Benchmark for K3NaCr2O8 (P-3m1)

### Highest zone-center phonon (calculated without LO-TO splitting)
| source | value | notes |
|---|---|---|
| PET-OMAD-S (machine-learned potential) | 969 cm⁻¹ | calculated |
| DFT (PBE) | 958.8 cm⁻¹ | calculated |
| r2SCAN meta-GGA | 988 cm⁻¹ | calculated |
| DFT (PBEsol) | 985.5 cm⁻¹ | calculated |
| measured | 943.5 cm⁻¹ | powder, 297 K, infrared absorption |

### C11
| source | value | notes |
|---|---|---|
| r2SCAN meta-GGA | 63 GPa | calculated |
| measured | 60.4 GPa | 295 K, ultrasonic pulse-echo |

### C44
| source | value | notes |
|---|---|---|
| r2SCAN meta-GGA | 15.9 GPa | calculated |
| measured | 15.1 GPa | 295 K, ultrasonic pulse-echo |

### Density
| source | value | notes |
|---|---|---|
| r2SCAN meta-GGA | 2.82 g/cm³ | calculated |
| DFT (PBEsol) | 2.813 g/cm³ | calculated |
| DFT (PBE) | 2.644 g/cm³ | calculated |
| measured | 2.767 g/cm³ | hexagonal |

### C33
| source | value | notes |
|---|---|---|
| r2SCAN meta-GGA | 82.8 GPa | calculated |
| measured | 64.4 GPa | 295 K, ultrasonic pulse-echo |

### Volume
| source | value | notes |
|---|---|---|
| DFT (PBEsol) | 15.44 Å³/atom | calculated |
| PET-OMAD-S (machine-learned potential) | 15.67 Å³/atom | calculated |
| DFT-LDA | 14.49 Å³/atom | calculated |
| PBE+U | 16.72 Å³/atom | calculated |
| MACE-MPA-0 (machine-learned potential) | 16.87 Å³/atom | calculated |
| DFT (PBE) | 16.7 Å³/atom | calculated |
| SevenNet-0 (machine-learned potential) | 16.8 Å³/atom | calculated |
| PET-OMat-S (machine-learned potential) | 16.7 Å³/atom | calculated |
| r2SCAN meta-GGA | 15.63 Å³/atom | calculated |
| PET-OMat-S+D3(BJ) (machine-learned potential) | 15.93 Å³/atom | calculated |
| CHGNet 0.3.0 (machine-learned potential) | 17.05 Å³/atom | calculated |
| SevenNet-l3i5 (machine-learned potential) | 16.77 Å³/atom | calculated |
| measured | 15.97 Å³/atom | diffraction |
| measured | 15.96 Å³/atom | diffraction |